When C4H9N5 in C2/c (-1% biaxial strain in the (001) plane) is calculated with HSE06+D3, the mean atomic volume is 8.5 Å3/atom. In the lab, unstrained C4H9N5 (C2/c) shows a volume of 8.69 Å³/atom (150 K, diffraction).
We ran CHGNet 0.3.0 (machine-learned potential) on Sc3SbIn2F14 in Imm2, orthorhombic and found that its mean atomic volume is 15.7 Å3/atom.
When CaSc2FeO6 in R-3 is calculated with DFT (PBEsol), the mean atomic volume is 11.6 Å3/atom.
We ran vdW-DF-cx on COTe in R3m, rhombohedral and found that its mean atomic volume is 27.6 Å3/atom.
When GaAl6NAs6 in Cm, monoclinic is calculated with DFT (PBEsol), the mean atomic volume is 20.5 Å3/atom.
We ran MACE-MPA-0 (machine-learned potential) on Cu2SnTe3 in Cmc21, orthorhombic and found that its mean atomic volume is 29.5 Å3/atom.
We ran PET-OMat-S+D3(BJ) (machine-learned potential) on C3S8 in P-1, triclinic (at 3 GPa) and found that its mean atomic volume is 17.0 Å3/atom. Measurements on C3S8 (P-1) at ambient pressure find a volume of 20.98 Å³/atom (diffraction).
When Zr3TaSn2 in P-3m1, trigonal is calculated with DFT (PBEsol), the mean atomic volume is 20.7 Å3/atom.